Within DFT-r2SCAN, BaY2O4 (barium yttrium oxide) (space group Pnma, no. 62) is found to have a r2SCAN-calculated ε_inf of 4.01. Within DFT-r2SCAN, Na3PS4 (space group Pmn2_1, no. 31) is found to have a r2SCAN-calculated ε_inf of 3.18. ScOI (space group C2/m, no. 12) was studied in DFT-r2SCAN, where its r2SCAN-calculated ε_inf equals 4.77. Cs2LiPS4 (space group Imm2) was studied in DFT-r2SCAN, where its r2SCAN-calculated ε_inf equals 3.23. SrCa2I6 (space group C2/m) was studied in DFT-r2SCAN, where its r2SCAN-calculated ε_inf equals 3.42. Ge2C (space group P4_2/ncm, no. 138) was studied in DFT-r2SCAN, where its r2SCAN-calculated ε_inf equals 10.47. NaLiZnO2 (sodium lithium zinc oxide) (space group C2/m, no. 12) was studied in DFT-r2SCAN, where its r2SCAN-calculated ε_inf equals 3.20. Within DFT-r2SCAN, CuZn2GaTe4 (space group I-42m) is found to have a r2SCAN-calculated ε_inf of 9.46. Within DFT-r2SCAN, LiBaF3 (space group Pm-3m) is found to have a r2SCAN-calculated ε_inf of 2.50. Within DFT-r2SCAN, TlC2O2 (space group C2/m, no. 12) is found to have a r2SCAN-calculated ε_inf of 3.21. Within DFT-r2SCAN, Na3AlP2 (sodium aluminum phosphide) (space group Ibam, no. 72) is found to have a r2SCAN-calculated ε_inf of 5.70. Within DFT-r2SCAN, CdNa2SiO4 (space group Pmn2_1, no. 31) is found to have a r2SCAN-calculated ε_inf of 2.78. Within DFT-r2SCAN, Zn6SiO8 (space group P-42m, no. 111) is found to have a r2SCAN-calculated ε_inf of 3.64. Within DFT-r2SCAN, Cs3SbSe4 (space group R3c, no. 161) is found to have a r2SCAN-calculated ε_inf of 3.99. Within DFT-r2SCAN, K4GeSi2Te6 (space group C2, no. 5) is found to have a r2SCAN-calculated ε_inf of 6.46. MgSc2S4 (magnesium scandium sulfide) (space group P2/m, no. 10) was studied in DFT-r2SCAN, where its r2SCAN-calculated ε_inf equals 6.48. Within DFT-r2SCAN, NaGaTe2 (sodium gallium telluride) (space group Fdd2, no. 43) is found to have a r2SCAN-calculated ε_inf of 6.61. YSeCl (space group Pmmn, no. 59) was studied in DFT-r2SCAN, where its r2SCAN-calculated ε_inf equals 4.48. Within DFT-r2SCAN, CdO (space group P42/mnm) is found to have a r2SCAN-calculated ε_inf of 7.49. In the lab, CdO (Fm-3m) shows an electronic permittivity of 5.4. ramsdellite-type TiO2 was studied in DFT-r2SCAN, where its r2SCAN-calculated ε_inf equals 5.73. In experiments on TiO2 (rutile, P42/mnm), the electronic permittivity is 7.37 (weighted mean over directions). Rb2MgSiO4 (space group Cmc21) was studied in DFT-r2SCAN, where its r2SCAN-calculated ε_inf equals 2.50. Within DFT-r2SCAN, β-cristobalite SiO2 (space group I-42d, no. 122) is found to have a r2SCAN-calculated ε_inf of 2.13. In the lab, SiO2 (amorphous) shows an electronic permittivity of 2.13 (293 K, square of refractive index). Within DFT-r2SCAN, Rb2MoSe4 (rubidium molybdenum selenide) (space group Pnma, no. 62) is found to have a r2SCAN-calculated ε_inf of 5.25. NbS2ICl (space group P-1) was studied in DFT-r2SCAN, where its r2SCAN-calculated ε_inf equals 5.64.